DFT results

| crystal | space group | theory | cell volume per atom [Å³ per atom] | expt. |
|---|---|---|---|---|
| ordered CdS0.5Se0.5 | No. 141 | r²SCAN | 22 | - |
| RhSn2 | No. 140 | r²SCAN+SOC | 20 | volume 19.25 Å³/atom (diffraction) |
| CdO | No. 194 | r²SCAN+rVV10 | 15 | CdO (Fm-3m): volume 12.94 Å³/atom (diffraction) |
| In2Al2BAs5 | Cm | GGA-PBEsol | 23 | - |